ZrCo4Ge6 (I-42m), (001) surface, 4.3 Å film; r²SCAN+rVV10; work function 5.10 eV
Sr3Cu2Ge3 (Cmcm), (010) surface, 11.4 Å film; AM05; work function 2.44 eV
tetragonal Mg14InGa (P4/mmm, No. 123); optB86b-vdW (remark: doubtful); density of states within about 0.4 eV of the Fermi level 0.387 states/eV per atom
orthorhombic TaMoW2Se8 (Pmm2, No. 25); MACE-MPA-0 (machine-learned potential) (remark: doubtful: it includes the strain energy of another functional's geometry); energy of mixing from TaW3Se8 and TaMo3Se8 in the Pmm2 structure -1.469 meV/atom
orthorhombic Fe7CoB4 (Amm2, No. 38); HSE06; density of states within about 0.4 eV of the Fermi level 0.312 states/eV per atom; spin polarisation near the Fermi level -23.82 %; largest spin moment on one atom 3.017 μB
cubic Rh3Pt (Pm-3m, No. 221), neutral point defect N_i, supercell of 32 atoms; r²SCAN+SOC; density of states within about 0.4 eV of the Fermi level 1.383 states/eV per atom
monoclinic Pt4Ni2GeSi2 (Pm, No. 6), point defect In_Si (site 2 of 2), 1 of 8 replaced; r²SCAN; substitution energy 1.79 eV
Zr2AlSi2 (C2/c); PBEsol; lowest optical phonon at the zone centre (negative if imaginary) 132.5 cm⁻¹
orthorhombic SrSnO3 (Pnma, No. 62), point defect Ba_Sr, 1 of 8 replaced; r²SCAN; lattice constant a 5.745 Å; lattice constant b 8.110 Å; lattice constant c 5.743 Å; mean distance from the doped site to its 8 nearest neighbours 2.787 Å; change in volume per atom 0.916 %
trigonal LiBa3Ru2O9 (P-3m1, No. 164), neutral point defect V_O (next to 2 Ru), supercell of 30 atoms; PBEsol; density of states within about 0.4 eV of the Fermi level 0.600 states/eV per atom
monoclinic Be2Hg8Se6TeS3 (C2, No. 5); OFR2; calculated band gap 0.00 eV
monoclinic ZrSi2 (P2_1/m, No. 11); r²SCAN+SOC; volume 16.8 Å³ per atom; vs measured: ZrSi2 (Cmcm): volume 16.71 Å³/atom (diffraction)
tetragonal SnGeSi4 (I-4m2, No. 119); PET-OMat-S (machine-learned potential); bulk modulus 70 GPa
SnCdHg2Se4 (I-42m); HSE06; density 6.246 g/cm³; mean distance to the nearest neighbour 2.706 Å; lattice constant a 6.337 Å; lattice constant c 12.55 Å; mean distance from Hg to its 4 nearest neighbours 2.698 Å; mean distance from Cd to its 4 nearest neighbours 2.673 Å
monoclinic TaWMo2Se8 (Cm, No. 8), point defect Sb_Mo (site 1 of 2), 1 of 4 replaced; TM (remark: doubtful: it includes the strain energy of another functional's geometry); substitution energy 4.22 eV
tetragonal Ba2Nb5O9 (P4/mmm, No. 123), point defect Sc_Ba, 1 of 4 replaced; HSE06 (remark: doubtful: it includes the strain energy of another functional's geometry); substitution energy 2.35 eV
monoclinic In5Al2Sb7 (Cm, No. 8); RS-DDH; calculated widest gap near the Fermi level 0.473 eV; calculated gap between filled and empty levels 0.473 eV
triclinic Ba2PN3 (P-1, No. 2); EV93; calculated smallest direct gap 2.338 eV
RuCu3Al8 (Pm-3m); HSE12s; density of states within about 0.4 eV of the Fermi level 0.320 states/eV per atom
tetragonal ZrTa3Nb4 (P4/mmm, No. 123), neutral point defect V_Zr, pure-element reservoirs, 32-atom supercell; HSE06 (remark: doubtful: it includes the strain energy of another functional's geometry); formation energy 1.63 eV
hexagonal V2CrB6 (P6/mmm, No. 191), (10-10) slab, 17.8 Å thick film; PBEsol; magnetic moment 0.06 μB per atom
tetragonal BaGa (I4/mmm, No. 139), (1 0 0) slab, 11.0 Å thick film; SevenNet-0 (machine-learned potential); surface energy 0.37 J/m²
monoclinic AlTaNbW5 (Pm, No. 6); MS1 (remark: doubtful: it includes the strain energy of another functional's geometry); energy of mixing from AlTa2W5 and AlNb2W5 in the Pm structure 1.082 meV/atom
tetragonal FePd3 (I4/mmm, No. 139), (1 0 0) slab, 7.7 Å thick film; BLYP; magnetic moment 1.03 μB per atom